First-principles data

With PBE, we obtain for trigonal CdPbTe$_2$ (space group P3m1, No. 156) an average volume per atom of 41.6 Å³/atom.

Calculations on trigonal K$_3$Sb$_2$Cl$_9$ (space group P321, No. 150) (-1.5% isotropic strain within the (0001) plane) with MACE-MPA-0 (machine-learned potential) yield an average volume per atom of 33.8 Å³/atom.

Calculations on AlSb (+0.8% isotropic strain within the (001) plane) with MACE-MPA-0 (machine-learned potential) yield an average volume per atom of 30.1 Å³/atom. As measured, unstrained AlSb (F-43m) has a volume of 28.86 Å³/atom (diffraction).

Calculations on monoclinic Sn$_3$Au$_3$Si (space group Cm, No. 8) with r2SCAN yield an average volume per atom of 22.7 Å³/atom.